First-principles data

PBEsol run on Ba2IrPdO6 [Fm-3m] (remark: not the ground state) finished: D(E) averaged from about 0.2 eV below to about 0.2 eV above E_F = 0.506 states/eV per atom, spin polarization near the Fermi level = -32.35 %, maximum spin magnetic moment on a single atom = 1.192 μ_B
rSCAN run on CdZnHg2STe3 [Amm2] (remark: doubtful: it includes the strain energy of another functional's geometry) finished: mixing enthalpy with respect to Amm2 CdHg3STe3 and Amm2 CdZn3STe3 = 2.671 meV/atom
r2SCAN+D3(BJ)-ATM run on CdI2-type tin diselenide finished: average volume per atom = 26.5 A^3/atom [expt.: volume 25.74 Å³/atom (diffraction)]
HSE06 run on monoclinic nickel diphosphide finished: calculated minimum direct energy gap = 1.527 eV [expt.: band gap 0.5 eV (monoclinic, polycrystal, thermal gap, extrapolated to 0 K, resistivity versus temperature)]
PBEsol run on BaScAu2Ga2 [P-3m1] finished: bulk modulus B_0 = 72 GPa
HSE06 run on Al3NbO7 [Cmcm] (remark: without LO-TO splitting) finished: ω_max(Γ) = 1122 cm^-1
HSE06 run on TaSnSe2 [P-6m2] finished: D(E) averaged from about 0.4 eV below to about 0.4 eV above E_F = 0.349 states/eV per atom
PET-MAD-S 1.6 (machine-learned potential) run on SrCu2Sn2 [C2/m], +2% uniaxial strain along [001] finished: lowest Γ-point phonon frequency excluding acoustic modes (imaginary reported as negative) = 79.70 cm^-1
PBEsol run on La3Fe6Si2Ge [C2/m] (remark: doubtful: it relaxed to a cell whose proportions differ from the given one's by over 8%) finished: magnetic moment = 0.61 μ_B/atom
SevenNet-0 (machine-learned potential) run on NiAuSn [I4/mmm], +0.75% uniaxial strain along [100] (remark: without LO-TO splitting) finished: ω_max(Γ) = 179 cm^-1
MACE-MPA-0 (machine-learned potential) run on BaNbCuAs2 [I-4m2] finished: bulk modulus B_0 = 72 GPa
SevenNet-l3i5 (machine-learned potential) run on Sn3Si7 [I-4m2], -3% uniaxial strain along [110] finished: lowest Γ-point phonon frequency excluding acoustic modes (imaginary reported as negative) = 40.61 cm^-1
evGW0@r2SCAN run on CdHgZn2S4 [Cm], +1.5% uniaxial strain along [010] finished: calculated band gap E_g = 2.22 eV
HSE06 run on B20 PtAl finished: calculated band gap E_g = 0.00 eV [expt.: band gap 0 eV (a metal, no gap)]
HSE06 run on SrH2CdO2Cl2 [P3m1] finished: average volume per atom = 16.9 A^3/atom
PET-OMat-S+D3(BJ) (machine-learned potential) run on NaBeAs [P4/nmm] finished: bulk modulus B_0 = 51 GPa